DFT results

compound; space group; case; functional; remark; result; observed
trigonal PdNi7Ge4; No. 164; -; DFT (PBEsol); -; "lattice parameter along the a axis 3.993 Å; c-axis length 10.27 Å; calculated density 9.455 g/cm³; avg. NN distance rNN 2.380 Å"; -
monoclinic ordered Tl2S0.5Se0.5; No. 12; -0.8% biaxial strain parallel to (010); HSE03; -; computed band gap Eg 0.00 eV; -
Mg4ZnCdO6; C2; -1% uniaxial strain along [010]; r2SCAN meta-GGA; -; atomic volume 10.0 Å3/atom; -
cubic CuCr2Se4; No. 227; uniaxial [111] strain of -1.5%; DFT (PBEsol); -; net magnetization 0.73 μB/atom; unstrained CuCr2Se4 (spinel, Fd-3m): saturation moment per atom 0.706 μB (4 K)
CuAl2-type Cr2B; -; uniaxial [001] strain of +2%; r2SCAN meta-GGA; -; "reflectance R at λ = 589 nm 59.90 %; n(589 nm) 3.539; n(193 nm) 1.350; imaginary part of the refractive index at 193 nm 2.466"; -
orthorhombic ordered In0.5Al0.5As0.25Sb0.75; No. 42; -; r2SCAN meta-GGA; -; computed direct band gap 0.828 eV; -
zinc-blende MgTe; -; under 1.5 GPa pressure; SevenNet-0 (machine-learned potential); -; atomic volume 33.1 Å3/atom; MgTe (P63mc) at ambient pressure: volume 33.00 Å³/atom (diffraction)
rhombohedral Ag3NbS3Te; No. 160; -; TASK; -; conduction-band effective mass 1.64 m_e; -
tetragonal Ti12Cu3Ni; No. 139; under uniaxial strain of +2% in the [110] direction, other dimensions fixed; r2SCAN meta-GGA; -; computed band gap Eg 0.00 eV; -
hexagonal WNiP; No. 189; uniaxial [0001] strain of -2.4%; r2SCAN meta-GGA; -; computed band gap Eg 0.00 eV; -
tetragonal ordered Cs0.5Na0.5MgSb0.75As0.25; No. 107; -; HSE06 hybrid DFT; -; "stiffness matrix element C13 9.64 GPa; stiffness matrix element C33 20.45 GPa; stiffness matrix element C44 3.74 GPa; isotropic Poisson ratio (VRH) 0.282; polycrystalline longitudinal elastic wave velocity vl 2.906 km s⁻¹; polycrystalline transverse sound velocity 1.602 km s⁻¹"; -
SrMgZnSb2; Cmc21; -; r2SCAN meta-GGA; doubtful: the gap is so narrow that the bands may be crossed or inverted; computed band gap Eg 0.02 eV; -